Calculated properties

compound; space group; case; experimental value; theory; remark; result
Cu2ScAlO4; R-3m; 1 + 1 superlattice; -; BLYP; -; me* 0.56 m0
NaAgCdSeS; P3m1; (3+3) SL; -; HSE06; -; volume per atom 23.3 Å3/atom
BaSrCu2Si4; Amm2; (1+1) SL; -; r²SCAN; -; volume per atom 20.3 Å3/atom
LaCo; P6_3/mmc; -; -; AM05; doubtful: the run may have ended in a false, metastable or unconverged electronic or spin state; net spin moment 0.00 Bohr magnetons per atom
HZO; P2_1; (4+4) SL; -; r²SCAN; -; calculated Eg 4.13 eV
β-dichromium nitride; P-31m; -; volume = 9.97 Å³/atom (diffraction); PBEsol; -; volume per atom 9.3 Å3/atom
LaPd2SbAs; P4/nmm; -; -; r2SCAN+SOC; doubtful: it includes the strain energy of another functional's geometry; E_form -1.02 eV atom⁻¹
Nb2CrRh; P4/mmm; -; -; PBEsol; -; E_form -0.18 eV atom⁻¹
MgZr2In; P4/mmm; -; -; HISS; -; volume per atom 21.8 Å3/atom
Pt2Ag5Au5; Pmmm; 1 + 1 superlattice; -; PBEsol; -; volume per atom 16.4 Å3/atom
B4 magnesia; -; -; "MgO (Fm-3m): Poisson's ratio = 0.18 (298 K), Debye temperature = 946 K (calorimetric, low-temperature limit); MgO (rock salt, Fm-3m): longitudinal speed of sound = 9.7 km/s (polycrystal), transverse speed of sound = 6.039 km/s (293 K, Hill average of single-crystal constants, resonance)"; r²SCAN; -; "c44 65.04 GPa; VRH Poisson's ratio 0.326; speed of sound (longitudinal, polycrystalline) 8.053 km/s; speed of sound (shear waves, polycrystal) 4.092 km/s; elastic Debye temperature θD 600.0 K"
Zr2CuAsP; P3m1; (2+2) SL; -; r²SCAN; -; "crystallographic density Dx 6.761 g/cc; average nearest-neighbor distance ⟨dNN⟩ 2.495 angstrom; unit-cell edge length a 3.845 angstrom; lattice parameter c 13.50 angstrom; average distance between As and its 3 nearest neighbours 2.484 angstrom; average distance between P and its 3 nearest neighbours 2.411 angstrom"
Nb2S3; P21/m; -; -; PET-MAD-S 1.6 (machine-learned potential); -; elastic Debye temperature θD 356.7 K
Ga2Se2S; I41md; -; -; B3LYP; -; median optical transition energy 6.847 eV
ZrTiAl6; I4mm; (1+1) SL; -; r²SCAN; -; volume per atom 16.4 Å3/atom
Sr2MgZnP2F2; P-4m2; (1+1) SL; -; mBEEF; -; E_form -2.18 eV atom⁻¹
lutetium oxybromide; -; atomically thin sheet, bilayer, 0° twist, Br atop O; -; HSE06+D3; -; "unit-cell edge length a 3.756 angstrom; average nearest-neighbor distance ⟨dNN⟩ 2.451 angstrom; height difference Δz between the highest and lowest atoms 16.56 angstrom; spacing d between monolayer centers in the bilayer 9.967 angstrom"
MgMnMo2O8; P-1; 2 + 2 superlattice; -; r2SCAN0; not the ground state; net spin moment 0.42 Bohr magnetons per atom
SrAuSi; P-6m2; -; -; WC; -; volume per atom 24.0 Å3/atom
SnPbTe2; P4/nmm; (2+2) SL; -; HSE06; -; calculated Eg 0.67 eV
SrMgNiPdSi2; P2/c; 2 + 2 superlattice; -; r²SCAN; -; "crystallographic density Dx 4.999 g/cc; average nearest-neighbor distance ⟨dNN⟩ 2.576 angstrom; unit-cell edge length a 7.272 angstrom; b lattice parameter 8.383 angstrom; lattice parameter c 7.264 angstrom; lattice angle β of the conventional cell 90.08 °"
Cu3Ni3C2; R32; (1+1) SL; -; PET-OMat-S (machine-learned potential); -; volume per atom 10.4 Å3/atom
SrH2S2; -; sheet, two layers, parallel, H over Sr; -; rVV10; -; electron affinity (EA) 1.78 eV
Ag2AlGaS4; P222_1; (2+2) SL; -; PBEsol; -; volume per atom 21.0 Å3/atom